With rev-vdW-DF2, we obtain for a 2D sheet of GeSb2Se4 (R3m, rhombohedral) (1L) (remark: doubtful) a valence band maximum below the vacuum level of 5.83 eV.

Experiment gives Bi2Te3 (R-3m) an ionisation energy of 5.3 eV (photoemission threshold). With r2SCAN+rVV10, we obtain for a 2D sheet of Bi2Te3 (R-3m, rhombohedral) (2-layer slab) a valence band maximum below the vacuum level of 5.30 eV.

With LDA, we obtain for the (11-20) surface plane of HgZnSeTe (R3m, rhombohedral) (6.4 Å thin film) a valence band maximum below the vacuum level of 5.42 eV.

Calculations on the (11-20) surface plane of Al2NP (R3m, rhombohedral) (3.4 Å thin film) with PBEsol yield a valence band maximum below the vacuum level of 5.92 eV.

In experiments on In2O3 (Ia-3), the ionisation energy is 8.15 eV. Calculations on the (0001) surface plane of corundum-type In2O3 (12.1 Å thin film) with revPBE+D3(BJ) yield a valence band maximum below the vacuum level of 6.25 eV.

With PBE, we obtain for the (11-20) surface plane of ordered In0.2Ga0.8Sb (R3m, rhombohedral) (8.8 Å thin film) a valence band maximum below the vacuum level of 4.53 eV.

With PBEsol, we obtain for the (100) surface plane of trirutile MgTa2O6 (7.1 Å thin film) a valence band maximum below the vacuum level of 8.00 eV.

Calculations on the (100) surface plane of Zn6SeTe5 (C2, monoclinic) (6.4 Å thin film) with r2SCAN yield a valence band maximum below the vacuum level of 5.54 eV.

Calculations on the (001) surface plane of thenardite-type Ag2SO4 (6.1 Å thin film) with LDA yield a valence band maximum below the vacuum level of 6.76 eV.

Calculations on the (10-10) surface plane of Zn3SSe2 (P6_3mc, hexagonal) (3.4 Å thin film) with PBE yield a valence band maximum below the vacuum level of 5.73 eV.

With HSE06, we obtain for a 2D sheet of BP (P6_3/mmc, hexagonal) (3-layer slab) a valence band maximum below the vacuum level of 5.48 eV.

Calculations on the (11-20) surface of CuPt-ordered In2PAs (R3m) (6.3 Å film) with HSE06 yield a valence band maximum below the vacuum level of 5.40 eV.

With PBE+D3(BJ), we obtain for the (111) surface of antifluorite Mg2Sn (Fm-3m) (3.9 Å film) a valence band maximum below the vacuum level of 3.76 eV.

Calculations on the (001) surface plane of alpha-cristobalite GeO2 (7.3 Å thin film) with PBEsol yield a valence band maximum below the vacuum level of 8.13 eV.

Calculations on a sheet of MoAsF (R3m) (2 layers) with HSE06 (remark: doubtful) yield a valence band maximum below the vacuum level of 6.31 eV.

Calculations on a 2D sheet of SnPb3O4 (I4mm, tetragonal) (2-layer slab) with HSE06@PBE (remark: doubtful) yield a valence band maximum below the vacuum level of 4.18 eV.

When GeSe (orthorhombic (GeS-type, Pnma)) is measured, the ionisation energy is 5.47 eV (photoemission). With PBE, we obtain for a 2D sheet of alpha-GeSe (Pnma, orthorhombic) (2-layer slab) a valence band maximum below the vacuum level of 4.50 eV.

With PBE+D3(BJ), we obtain for the (11-20) surface of CdZnSeTe (P3m1) (6.5 Å film) a valence band maximum below the vacuum level of 5.60 eV.

Calculations on a 2D sheet of HfS2 (P6_3mc, hexagonal) (1L) with HSE06 yield a valence band maximum below the vacuum level of 6.93 eV.

Calculations on the (010) surface of M'-YTaO4 (P2/c) (11.1 Å film) with PBE yield a valence band maximum below the vacuum level of 7.54 eV.

With r2SCAN+D3(BJ), we obtain for a sheet of Ga4TeSe3 (Cm) (2 layers) a valence band maximum below the vacuum level of 5.40 eV.

With PBE, we obtain for the (11-20) surface of Al4PBi2Sb (P3m1) (4.3 Å film) a valence band maximum below the vacuum level of 5.14 eV.

Calculations on the (010) surface of InGaAlN3 (Cm) (14.7 Å film) with r2SCAN+rVV10 yield a valence band maximum below the vacuum level of 5.43 eV.

With PBE, we obtain for the (010) surface of Ta2O5 (Pmmn) (13.1 Å film) a valence band maximum below the vacuum level of 5.59 eV.

With PBEsol, we obtain for the (010) surface of Hf3TiO8 (Immm) (10.0 Å film) a valence band maximum below the vacuum level of 7.43 eV.

With RPBE, we obtain for the (110) surface plane of chalcopyrite BeSiN2 (10.1 Å thin film) a valence band maximum below the vacuum level of 5.98 eV.

When SiO2 (amorphous) is measured, the ionisation energy is 9.4 eV. With LDA, we obtain for the (010) surface plane of SiO2 (Pna2_1, orthorhombic) (7.1 Å thin film) a valence band maximum below the vacuum level of 8.39 eV.

As measured, CdS (P63mc) has an ionisation energy of 7.26 eV (photoemission). Calculations on the (10-10) surface plane of wurtzite CdS (10.9 Å thin film) with PBE+D3 yield a valence band maximum below the vacuum level of 5.95 eV.

Calculations on the (111) surface plane of Si (H-capped slab of thickness 12.6 Å) with rSCAN yield a valence band maximum below the vacuum level of 4.94 eV.

Calculations on the (11-20) surface plane of Al2O3 (R-3, rhombohedral) (9.6 Å thin film) with HSE06@PBE yield a valence band maximum below the vacuum level of 8.65 eV.

With revPBE+D3(BJ), we obtain for the (11-20) surface of In3Ga2AsSb4 (R3m) (9.0 Å film) a valence band maximum below the vacuum level of 4.46 eV.

With PBE, we obtain for the (100) surface of tetragonal SrHfO3 (I4/mcm) (8.6 Å film) a valence band maximum below the vacuum level of 6.04 eV.